Computed values

Q: What does PW91 give for B2AsSb (P3m1)?
A: The volume is 17 Å³ per atom.

Task: estimate the PBE result for bcc In (P = 1 GPa).
Answer: volume 27 Å³ per atom
When In (I4/mmm) at ambient pressure is measured, the volume is 26.14 Å³/atom (diffraction).

Q: What does MACE-MPA-0 (machine-learned potential) give for monoclinic LiO3Cl (P2_1/m, monoclinic)?
A: The volume is 13 Å³ per atom.

Q: What does PBE+D3(BJ) give for Ag5CuBi2 (Pm)?
A: The volume is 19 Å³ per atom.

Task: estimate the PBEsol result for orthorhombic intermetallic NbRh (Pmma, orthorhombic) (-1% [010] uniaxial strain).
Answer: volume 15 Å³ per atom
Experiment gives unstrained NbRh (Pmma) a volume of 15.25 Å³/atom (diffraction).

Q: What does PBEsol give for anatase-type SnO2 (I4_1/amd, tetragonal)?
A: The volume is 14 Å³ per atom.
As measured, SnO2 (P42/mnm) has a volume of 11.91 Å³/atom (diffraction).

Q: What does r2SCAN+rVV10 give for monoclinic LaYTa2S8 (lanthanum yttrium tantalum sulfide) (Cm, monoclinic)?
A: The volume is 23 Å³ per atom.

Task: estimate the PBE result for rhombohedral Cd5Zn3S7Se (R3m, rhombohedral).
Answer: volume 24 Å³ per atom

Q: What does PBEsol give for hexagonal Sc2InP3 (scandium indium phosphide) (P-6m2, hexagonal) (P = 5 GPa)?
A: The volume is 18 Å³ per atom.

Task: estimate the LDA result for rhombohedral Tl3AsSe3 (R3m, rhombohedral) (ε_biax = +2% in the (10-10) plane).
Answer: volume 27 Å³ per atom
Experimentally, unstrained Tl3AsSe3 (R3m) has a volume of 28.50 Å³/atom (diffraction).

Task: estimate the r2SCAN+rVV10 result for rhombohedral MoSTe (R3m, rhombohedral).
Answer: volume 21 Å³ per atom

Task: estimate the PET-OMat-S (machine-learned potential) result for MnP-type CrP (Pnma) (-1.5% biaxial strain in the (100) plane).
Answer: volume 12 Å³ per atom
Measurements on unstrained CrP (Pnma) find a volume of 12.47 Å³/atom (diffraction).